Computed values

iridium germanide (IrGe) [#62] / HSE06 hybrid DFT / energy of formation: -0.45 eV/atom; vs observed: formation enthalpy -66.2 kJ/mol (by direct synthesis calorimetry)
PtCu3 intermetallic [#166] / PET-OMAD-S (machine-learned potential) / volume: 12.5 Å³/atom
FeCoPt2 intermetallic [#25] / PET-OMat-S (machine-learned potential) / elastic Debye temperature: 357.2 K
Mo6AlPt intermetallic [#200], superlattice with 1/1 periodicity / r2SCAN meta-GGA / volume: 15.4 Å³/atom